We ran r2SCAN+D4 on As5N2S8Br5 [P1] and found that its crystal density is 3.15 g/cm^3 and its energy above the convex hull of competing phases is 200 meV per atom.

We ran r2SCANh on CsRbPa2Se6 [Amm2] and found that its magnetic moment per atom is 0.00 Bohr magnetons per atom.

When Ni2Ra6O9 [I4/m] is calculated with r2SCAN+U, the crystal density is 8.19 g/cm^3 and the energy above the convex hull of competing phases is 14 meV per atom.

When Al3CrO7H2 [Cc] is calculated with r2SCAN+U (remark: the magnetic order is undecided), the magnetic moment per atom is 0.23 Bohr magnetons per atom.

When Al2SiO2N2 [Cmc2_1] is calculated with HSE06, the calculated direct band gap is 4.20 eV. In experiments on Al2SiO2N2 (beta-sialon, P63/m), the band gap is 5.0 eV (ceramic).

We ran r2SCAN+rVV10 on Li6PdI8 [Fm-3m] and found that its calculated direct band gap is 0.59 eV.

We ran r²SCAN on dolomite-type BaTiB2O6 and found that its atomic volume is 12.0 Å³ per atom. When it is measured, the volume is 11.92 Å³/atom (diffraction).

We ran r2SCAN+rVV10 on IrMgSr2O6 [I4/m] and found that its largest atomic magnetic moment is 1.11 μ_B, its saturation magnetization is 0.00 T and its energetic preference for ferromagnetism over the lowest-lying alternative ordering is -85 meV per magnetic atom.

When FeCuSr2O6 [P4/mmm] is calculated with r²SCAN, the largest atomic magnetic moment is 2.83 μ_B, the saturation magnetization is 0.00 T, the absolute value of the spin polarization at EF is 0.0 % and the energetic preference for ferromagnetism over the lowest-lying alternative ordering is -10 meV per magnetic atom.

When MgOs2O6 [P42/mnm] is calculated with r²SCAN, the atomic volume is 10.8 Å³ per atom.

When MnRe [Pm-3m] is calculated with r²SCAN, the calculated band-gap energy is 0.00 eV.

We ran G0W0 with spin-orbit coupling on Na2TeCl6 [R-3] and found that its calculated band-gap energy is 4.74 eV.

When HfPbTl2S4 [C2/c] is calculated with r2SCAN+rVV10, the rigidity modulus is 26 GPa and the elastic modulus (E) is 65 GPa.

When Cu2LaCaO4 [I-42m] is calculated with PBE, the magnetic moment per atom is 0.00 Bohr magnetons per atom.

When Tl5S2Cl [I4/mcm] is calculated with r2SCAN+rVV10, the calculated band-gap energy is 0.37 eV.

When Bi2Ge2As2Se3 [P-3m1] is calculated with HSE06 with spin-orbit coupling, the minimum direct gap minus fundamental gap from HSE06 with spin-orbit coupling is 0.09 eV and the decrease in the HSE06 bandgap on including SOC is -0.17 eV.

When CrBaSe3 [P6_3/mmc] is calculated with r2SCAN+rVV10, the ΔHf is -1.33 eV atom⁻¹.

When Mg4NiSiH4 [P-42m] is calculated with HSE06, the calculated band-gap energy is 0.00 eV.

We ran r2SCAN+rVV10 on NdP [Fm-3m] and found that its crystal density is 5.69 g/cm^3, its energy above the convex hull of competing phases is -246 meV per atom and its N(EF) is 0.08 per eV per atom. Experiment gives it a density of 5.94 g/cm³ (X-ray).

When Ti2LaKO6 [P4/mmm] is calculated with r2SCAN+U, the magnetic moment per atom is 0.00 Bohr magnetons per atom.

We ran r2SCAN+rVV10 on ZnCs2Cl2F2 [Pnma] and found that its atomic volume is 27.0 Å³ per atom.

We ran r2SCAN+U on UCeBa2O6 [C2/m] and found that its atomic volume is 17.4 Å³ per atom.

When epsilon-FeSi (nonmagnetic calculation) is calculated with r2SCAN+rVV10, the ΔHf is -0.30 eV atom⁻¹. As measured, FeSi (P213) has a formation enthalpy of -19.2 kcal/mol, or -0.416 eV/atom (298 K, listed as formation energy).

When CuVO3 [Cmcm] is calculated with r²SCAN, the magnetic moment per atom is 0.40 Bohr magnetons per atom.